How well do first-principles methods describe C52H46O4 (P-1)?

Volume: calculated: rVV10 9.093 Å³/atom; HSE06+D3 9.242 Å³/atom; LDA 8.433 Å³/atom | lab: 9.51 Å³/atom (100 K, diffraction)